DFT results

1. Pb3ZrHfSnO9 (Cm): PBEsol (remark: doubtful) hole mass (harmonic mean over directions) 0.949 m_e
2. TiSn3O8 (R-3): PBE (remark: doubtful) hole mass (harmonic mean over directions) 1.473 m_e
3. Li₄PCl (R3̄m): PBEsol (remark: doubtful) hole mass (harmonic mean over directions) 0.464 m_e
4. PAsO4 (Pnma), sheet, 1 layer: r²SCAN+D3(BJ) (remark: doubtful) hole mass (harmonic mean over directions) 4.772 m_e
5. rhombohedral InSe: PBE+D3(BJ) (remark: doubtful: the gap is so narrow that the bands may be inverted) hole mass (harmonic mean over directions) 0.097 m_e; vs measured: hole mass = 0.73 m_e (3-layer polytype, in the basal plane, photoluminescence of acceptor levels)
6. ordered SbOBr₀.₅I₀.₅ (P4mm), 2D sheet, 1-layer: LDA hole mass (harmonic mean over directions) 0.392 m_e
7. Mg₂GeO₄ (I4̄2d): LDA hole mass (harmonic mean over directions) 3.785 m_e
8. Lu₂Y₂N₃F₃ (Pm): PBE hole mass (harmonic mean over directions) 0.913 m_e
9. Cd2Zn2SnGeO8 (Pmm2): PBEsol (remark: doubtful) hole mass (harmonic mean over directions) 2.574 m_e
10. MgGe₂O₅ (Cmcm): PBE (remark: doubtful) hole mass (harmonic mean over directions) 2.266 m_e
11. ordered Mg₀.₅Hg₀.₅S (R3m): revPBE hole mass (harmonic mean over directions) 0.302 m_e
12. La₃YZr₄O₁₄ (R3̄m): r2SCAN (remark: doubtful) hole mass (harmonic mean over directions) 0.862 m_e